Simulation summary

- Zn2Cd3STe4 [R3m, #160]: r2SCAN density 5.511 g/cm3, ⟨dNN⟩ 2.630 angstrom, lattice parameter a 4.410 angstrom, c-axis lattice parameter 54.23 angstrom, mean bond length between the Zn site and its 4 nearest neighbours 2.633 angstrom
- ZrYB4 [P6/mmm, #191]: LDA atomic volume 10.6 Å3/atom
- CaCsBN2 [I-4m2, #119]: r2SCAN atomic volume 24.9 Å3/atom
- rhombohedral GaLaO3 [R-3c, #167], -3% strain along the [0001] axis, no transverse cell relaxation: PBEsol ΔE vs. the undeformed cell 11.35 meV atom⁻¹, axial stress under uniaxial loading (tensile positive) -10.27 GPa
- TcBaN3 [Cmcm, #63]: MS-PBEl atomic volume 16.5 Å3/atom
- Be4TeO3 [Amm2, #38]: r2SCAN average nearest-neighbor distance around Te (CN = 4) 2.342 angstrom
- AlCuAgIr [F-43m, #216]: HSE06 K0 173 GPa
- MgO [Pm-3m, #221]: r2SCAN energy difference ΔE with respect to the P63/mmc phase 753.4 meV atom⁻¹
- AgCdZrHf [P4mm, #99]: GAM basal-plane resistivity scaling figure of merit (ρ0λ) 18.12 10⁻¹⁶ Ω m², ρλ product along [001] 18.27 10⁻¹⁶ Ω m²
- Pt3Se8 [R-3, #148]: PBEsol formation energy -0.24 eV per atom
- TaRu3 [Pm-3m]: TM atomic volume 14.5 Å3/atom
- SnIn2ZnO6 [R3, #146]: r2SCAN lowest Γ-point phonon frequency excluding acoustic modes (imaginary reported as negative) 113.3 cm^-1, one-third of the trace of the high-frequency dielectric tensor 4.367, long-wavelength index of refraction (isotropic average) 2.090
- NiGaLa2B2N2 [P-4m2, #115]: SCAN atomic volume 13.5 Å3/atom
- 1T-NbTe2 [P-3m1, #164], uniaxially strained by -0.5% along [1-100]: r²SCAN+D3(BJ) lattice parameter a 3.675 angstrom, c-axis lattice parameter 6.862 angstrom, density 7.179 g/cm3, ⟨dNN⟩ 2.793 angstrom, shortest Nb–neighbor distance in the first coordination shell 2.793 angstrom, d_max from Nb to its first coordination shell 2.796 angstrom; vs experimental value: NbTe2 (P-3m1): a = 3.66 Å (nanostructure); unstrained NbTe2 (hexagonal): density = 7.6 g/cm³ (298 K)
- MgHg2Zn2S5 [I-4m2]: HSE06 calculated band gap 1.69 eV
- AuK2Br4 [P4/mmm, #123]: r²SCAN+SOC (remark: doubtful: a missing or small moment may come from starting with too little spin, or none) density of states N(E) averaged over approximately EF ± 0.4 eV 0.309 states/eV per atom